Formula & Symmetry & Case & Functional & Remark & Result & experiment \\
\hline
PbFe₂P₄O₁₄ & P1̄ & substitutional F impurity at the O site (site 1 of 7), 1 out of 28 & DFT (PBEsol) & not the ground state & lattice constant a 4.836 Å; b-axis lattice constant 7.194 Å; c 7.978 Å; mean nearest-neighbor distance dNN of the dopant site 1.566 Å; relative change in volume per atom 1.968 % & - \\
Mg₃AgCu₂ & P4/mmm & - & r2SCAN meta-GGA & - & lattice constant a 3.138 Å; c 9.838 Å; volumetric mass density 5.278 g/cc; average nearest-neighbor distance ⟨dNN⟩ 2.734 Å; min. internuclear distance 2.700 Å & - \\
Ta₂W₃ & P4/mmm & substitutional vanadium impurity at the W site (site 3 of 4), 1 out of 24 & r2SCAN meta-GGA & - & lattice constant a 3.208 Å; c 16.07 Å; mean distance between the dopant and its 14 nearest neighbours 2.945 Å; relative change in volume per atom -0.325 % & - \\
MgLaYAl & F4̄3m & substitutional Ce impurity at the La site, 1 out of 8 & DFT (PBEsol) & - & lattice constant a 7.448 Å; mean distance between the dopant and its 8 nearest neighbours 3.195 Å; relative change in volume per atom -0.687 % & - \\
AgTlSn₂Cl₆ & P1 & substitutional Pb impurity at the Sn site (3-fold site), 1 out of 6 & DFT (PBEsol) & - & lattice constant a 6.803 Å; b-axis lattice constant 7.454 Å; c 7.438 Å; mean distance between the dopant and its 3 nearest neighbours 2.762 Å; relative change in volume per atom -0.048 % & - \\
TiAu₂Cu & P4/mmm & substitutional Pd impurity at the Au site, 1 out of 16 & r2SCAN meta-GGA & - & lattice constant a 2.999 Å; c 6.941 Å; mean distance between the dopant and its 13 nearest neighbours 2.841 Å; relative change in volume per atom -0.534 % & - \\
CaIr₂Si & I4₁/amd & substitutional Al impurity at the Si site, 1 out of 8 & r2SCAN meta-GGA & - & lattice constant a 4.184 Å; c 33.26 Å; mean distance between the dopant and its 5 nearest neighbours 2.478 Å; relative change in volume per atom 0.916 % & - \\
infinite-layer barium cuprate & - & - & r2SCAN meta-GGA & - & lattice constant a 3.967 Å; c 3.831 Å & BaCuO2 (infinite-layer, P4/mmm): c = 4.08 Å (film, epitaxial on SrTiO3) \\
CaZn₂Sb₂ & P3̄m1 & - & r2SCAN meta-GGA & - & lattice constant a 4.444 Å; c 7.470 Å; volumetric mass density 5.385 g/cc; average nearest-neighbor distance ⟨dNN⟩ 2.794 Å; min. internuclear distance 2.689 Å & a = 4.434, c = 7.449 Å (trigonal CaAl2Si2 type, 173 K, single crystal x-ray diffraction) \\
defect chalcopyrite manganese gallium sulfide & - & substitutional Pb impurity at the Ga site (site 1 of 2), 1 out of 10 & r2SCAN meta-GGA & - & lattice constant a 5.523 Å; c 10.34 Å; mean distance between the dopant and its 4 nearest neighbours 2.668 Å; relative change in volume per atom 3.103 % & - \\
Cu2HgSnSe2Te2 & C2 & - & r2SCAN meta-GGA & - & lattice constant a 13.32 Å; b-axis lattice constant 6.065 Å; c 6.054 Å & - \\
YSc₂Cu & Cmcm & - & r2SCAN meta-GGA & - & lattice constant a 4.654 Å; b-axis lattice constant 11.06 Å; c 7.210 Å; volumetric mass density 4.339 g/cc; average nearest-neighbor distance ⟨dNN⟩ 2.650 Å; min. internuclear distance 2.576 Å & - \\
MgCd2SeTe2 & P3m1 & Cl substituting for Te (site 4 of 4), 1 in 12 & r2SCAN meta-GGA & - & lattice constant a 4.501 Å; c 22.09 Å & - \\
KHfS₂ & R3̄m & - & r2SCAN meta-GGA & - & lattice constant a 3.699 Å; c 22.16 Å; volumetric mass density 5.346 g/cc; average nearest-neighbor distance ⟨dNN⟩ 2.714 Å; mean nearest-neighbour (NN) distance of hafnium for a coordination number of 6 2.590 Å & - \\
ordered YSc₀.₇₅In₀.₂₅N₂ & Imm2 & substitutional La impurity at the Y site (site 2 of 4), 1 out of 8 & r2SCAN meta-GGA & - & lattice constant a 4.787 Å; b-axis lattice constant 4.782 Å; c 19.03 Å; mean distance between the dopant and its 6 nearest neighbours 2.468 Å; relative change in volume per atom 2.537 % & - \\
SrHOI & P63mc & S substituting for I, 1 in 8 & r2SCAN meta-GGA & - & lattice constant a 4.249 Å; c 11.43 Å; mean distance between the dopant and its 13 nearest neighbours 3.461 Å; relative change in volume per atom -2.059 % & - \\
Bi₂Al₄O₉ & Pbam & substitutional Ti impurity at the Al site (6-fold site), 1 out of 8 & r2SCAN meta-GGA & - & lattice constant a 7.783 Å; b-axis lattice constant 8.150 Å; c 5.788 Å; mean distance between the dopant and its 6 nearest neighbours 2.021 Å; relative change in volume per atom 2.515 % & - \\
AgIn3Sb2Te2 & P-4m2 & Bi substituting for Te, 12.5% Bi & r2SCAN meta-GGA & - & lattice constant a 4.602 Å; c 13.12 Å; mean distance between the dopant and its 4 nearest neighbours 2.866 Å; relative change in volume per atom 0.181 % & - \\
Sb4SSeTe4 & - & sheet & DFT (PBEsol) & - & lattice constant a 4.137 Å; b-axis lattice constant 7.161 Å; thickness d from the bottommost to the topmost atom 7.253 Å & - \\
LaTi₂B₂ & Fmmm & - & DFT (PBEsol) & - & lattice constant a 5.458 Å; b-axis lattice constant 5.457 Å; c 10.86 Å; volumetric mass density 5.260 g/cc; average nearest-neighbor distance ⟨dNN⟩ 2.456 Å; mean nearest-neighbour (NN) distance of titanium for a coordination number of 4 2.295 Å & - \\
alpha-cristobalite aluminium orthophosphate & - & - & r2SCAN meta-GGA & - & lattice constant a 7.096 Å; b-axis lattice constant 7.108 Å; c 6.994 Å & a = 7.084, b = 7.082, c = 6.999 Å (powder, on the paper's own axes) \\
Mn₂TiCrTe₆ & R3 & substitutional Bi impurity at the Mn site (next to 6 Te and 1 Ti), 1 out of 8 & DFT (PBEsol) & - & lattice constant a 6.883 Å; c 17.80 Å; mean distance between the dopant and its 7 nearest neighbours 3.054 Å; relative change in volume per atom 4.880 % & - \\
LaPt₄Zn & Cmmm & substitutional Mg impurity at the Zn site, 1 out of 6 & r2SCAN meta-GGA & - & lattice constant a 5.540 Å; b-axis lattice constant 8.959 Å; c 4.443 Å; mean distance between the dopant and its 8 nearest neighbours 2.679 Å; relative change in volume per atom 0.499 % & - \\
alpha-tin difluoride & - & - & HSE06 hybrid DFT & - & lattice constant a 13.58 Å; b-axis lattice constant 5.172 Å; c 14.07 Å; conventional unit-cell parameter β 110.0 degrees & a = 13.353, b = 4.907, c = 13.786 Å (diffraction, on the paper's own axes) \\
ordered In₀.₄Al₀.₆P₀.₄As₀.₆ & Cm & substitutional Be impurity at the Al site (next to 1 As and 3 P), 1 out of 15 & r2SCAN meta-GGA & - & lattice constant a 13.43 Å; b-axis lattice constant 4.046 Å; c 9.950 Å; mean distance between the dopant and its 4 nearest neighbours 2.270 Å; relative change in volume per atom -1.044 % & - \\
MnFe₅PtPd & Amm2 & substitutional Ir impurity at the Pt site, 1 out of 4 & DFT (PBEsol) & - & lattice constant a 3.046 Å; b-axis lattice constant 8.170 Å; c 8.081 Å; mean distance between the dopant and its 14 nearest neighbours 2.695 Å; relative change in volume per atom -0.461 % & - \\
LaAg₉Zn₃ & P1̄ & substitutional Mg impurity at the Ag site (10-fold site), 1 out of 18 & r2SCAN meta-GGA & - & lattice constant a 5.281 Å; b-axis lattice constant 7.113 Å; c 7.161 Å; mean distance between the dopant and its 10 nearest neighbours 2.789 Å; relative change in volume per atom 0.205 % & - \\
Ta₂MoN₃ & Pmc2₁ & - & r2SCAN meta-GGA & - & lattice constant a 2.892 Å; b-axis lattice constant 8.934 Å; c 5.200 Å; volumetric mass density 12.36 g/cc; average nearest-neighbor distance ⟨dNN⟩ 2.060 Å; min. internuclear distance 1.998 Å & - \\
L10 NiPt & P4/mmm & - & r2SCAN meta-GGA & - & lattice constant a 2.707 Å; c 3.582 Å & - \\
FePtPd₂Ni₄ & Pmmm & - & DFT (PBEsol) & - & lattice constant a 3.572 Å; b-axis lattice constant 3.710 Å; c 7.408 Å & - \\
FePd₆Zn₅ & C2/m & - & r2SCAN meta-GGA & - & lattice constant a 13.33 Å; b-axis lattice constant 5.768 Å; c 4.422 Å; volumetric mass density 10.15 g/cc; average nearest-neighbor distance ⟨dNN⟩ 2.630 Å; conventional unit-cell parameter β 100.6 degrees & - \\
La₃NiAl₅ & P31m & - & r2SCAN meta-GGA & - & lattice constant a 7.243 Å; c 4.540 Å & - \\